First-principles data

* CoCu2Ti4 (R-3m): HSE06 cell volume per atom 15.0 A^3/atom
* MoSbF6 (R-3): PBEsol R(589 nm) 11.38 %, n(589 nm) 1.965, imaginary refractive index (589 nm) 0.280, n(193 nm) 1.480, imaginary refractive index (193 nm) 0.120
* Pt12AlSi3 (P4/mmm): PBEsol lowest ω_opt(Γ) (< 0 if imaginary) -54.35 1/cm
* Ta2Si3 (C2/m): PBEsol density of electronic states g(E) within roughly 0.2 eV on either side of the Fermi level 0.233 states/eV per atom
* C14H4S12 (P21), -1.6% uniaxial strain along [100]: HSE06+D3 computed lowest direct bandgap 2.187 eV
* In3GaAl3P7 (R3m), +1% biaxial strain in the (0001) plane: PBEsol harmonic average of the effective mass of holes over crystal directions 0.269 m₀, ΔE vs. the undeformed cell 2.170 meV atom⁻¹, average in-plane normal stress (+ tensile, − compressive) 1.569 GPa
* Ta2MoSe4Te2 (P3m1), +1.5% biaxial strain in the (0001) plane: r²SCAN+rVV10 cell parameter a 3.526 Å, lattice parameter c 20.62 Å, volumetric mass density 7.693 g/cm³, average distance from each atom to its closest neighbor 2.648 Å, d_min(Te–first shell) 2.718 Å, longest center-to-vertex distance in the Te coordination polyhedron 2.720 Å
* B2Al5P7 (R3m): HSE06 heat of formation -0.42 eV/atom
* Hg7Se6Te (R3m), at 0.5 GPa: r2SCAN volumetric change -1.009 %
* Hf4MnGa (P4/mcc): PBEsol density of electronic states g(E) within roughly 0.4 eV on either side of the Fermi level 1.200 states/eV per atom
* ScNi2 (Fd-3m): r2SCAN cell volume per atom 13.4 A^3/atom [measured: volume = 13.72 Å³/atom (diffraction)]
* Hf3V2C3N2 (I4/mmm): N12 cell volume per atom 10.5 A^3/atom